With HSE06, we obtain for LiZnAlF6 [P-42_1m] a computed band gap of 7.5 eV.
Calculations on a 20-µm-thick zinc-blende BN drift layer with a doping concentration of 2×10¹⁵ cm⁻³ with Quantum ESPRESSO (PBE) (remark: an upper limit) yield a log10 of the tunnelling current at breakdown of -20 A/cm².
Calculations on kyanite-type Al2GeO5 [P-1] with r2SCAN yield a formation energy of -2.8 eV/atom.
Calculations on TiS2(0001) [P-3m1] with PBE yield a work function of 5.8 eV.
Calculations on ScMg2 [P6_3/mmc] with r2SCAN yield a density of 2.18 g/cm³, a cohesive energy of 2.44 eV/atom and a states at Fermi level of 1.014 per eV per atom.
Calculations on BaHF [Pnma] with r2SCAN yield a net magnetic moment of 0.0 μB/atom.
With r2SCAN+rVV10, we obtain for Li3YSb2 [P-3m1] a volume of 21 Å³/atom.
Calculations on Rb2HfI6 [P-3] with rev-vdW-DF2 yield a net magnetic moment of 0.0 μB/atom.
With r2SCAN+rVV10, we obtain for YCoSi [Pnma] a volume of 17 Å³/atom.
Calculations on the negatively charged NV center with a back tin atom in cubic SiC strained by (−0.7%, −0.7%, 0%) at ¹³C and ²⁹Si abundances of 2.3% and 2.1% with our DFT code (PBE, 216 sites) and PyCCE yield a contact coupling a of ¹³C at C1 of 81.7 MHz, a nuclear memories per centre of 0.469, a Ramsey time T2* of 0.895 µs and a Hahn-echo time T2 of 1.48 ms.
With HSE06, we obtain for Ca5S3Cl4 [C2/m] a computed band gap of 4.5 eV.
Calculations on ScGaO3 [P6_3/mmc] with HSE06 yield a computed band gap of 4.7 eV.
Calculations on rhombohedral perovskite BaCeO3 with r2SCAN yield a volume of 17 Å³/atom. Experiment gives it a volume of 17.32 Å³/atom (diffraction).
With r2SCAN+rVV10, we obtain for BaSbF5 [Pbcm] a density of 4.95 g/cm³, an energy above competing phases of -67 meV/atom and a cohesive energy of 4.66 eV/atom.
Calculations on MoS2, doped with 10^20.6 cm⁻³ Nb, grown at 900 °C with anion share 0.8 with our DFT code (r2SCAN) (remark: an upper limit) yield a log10 of the compensating charge per cm³ of 12.
Calculations on Ba2Pt [R-3m] with r2SCAN yield a volume of 46 Å³/atom.
With our DFT code (PBEsol), we obtain for HfO2: monoclinic HfO2 with 2 N and 1 O added, structure 1a75b0 an energy from the start of -3.55 eV.
Calculations on the (001) surface of LaRu2Si2 [I4/mmm] with PBE yield a surface energy of 1.3 J/m2.
With r2SCAN, we obtain for Lu2MgSe4(0001) [R-3m] a semilocal ionisation energy of 6.87 eV and a semilocal electron affinity of 4.36 eV.
With r2SCAN, we obtain for Pt3Bi2Se2 [I2_13] a formation energy of -0.3 eV/atom.
With r2SCAN, we obtain for a neutral vacancy on the Zn sublattice in Pt3Cu2Zn [Immm] (zinc-rich environment) a formation energy of 2.6 eV.
With our DFT code (PBEsol), we obtain for TiN: the TiN(001) surface with 2 Al added and 1 N removed, structure 6ca92e an energy from the start of 0.19 eV.
With PBEsol, we obtain for Pb3ZnTiGe4O14 [C2] a net magnetic moment of 0.0 μB/atom.
Calculations on MgMnCu2As2 [P4mm] with r2SCAN yield a net magnetic moment of 0.0 μB/atom.
With r2SCAN, we obtain for LaYAl2O6 [Pmc2_1] a volume of 11 Å³/atom.
Calculations on CH3|Si3|H at −2.6% strain with 5×10¹² electrons per cm² with VASP (PBE, rigid bands) yield a Stark shift of the gap of -3 meV.
Calculations on orthorhombic KCaF3 [Pnma] with r2SCAN+rVV10 yield a volume of 16 Å³/atom.
Calculations on 2H-CdI2 [P-3m1] with HSE06 yield a computed least direct gap of 3.65 eV. Measurements on CdI2 (P63mc) find a smallest direct gap of 3.8 eV (at an unstated temperature, by optical reflectivity, on a single crystal).
With VASP (PBE, initial state), we obtain for a −1% strained surface of HO–Si–CH2–Si–OCH3 dimers a O 1s shift of -1.03 eV and a Si 2p shift of the right atom of 0.57 eV.
Calculations on the 2.65 nm HfO2 film on 0.5 nm SiO2 with a top electrode of TiN, 2 N in the oxygen atomic layer and 4 Pt in the contact layer with drift-diffusion with the PBEsol/HSE06 barrier yield a threshold voltage of 0.510 V and a channel charge of 2.73 10¹²/cm².
With r2SCAN, we obtain for the (001) surface of RuB4S4 [P1] (remark: may be polar) a surface energy of 0.7 J/m2.
Calculations on TaMnSb [F-43m] with r2SCAN yield a volume of 18 Å³/atom.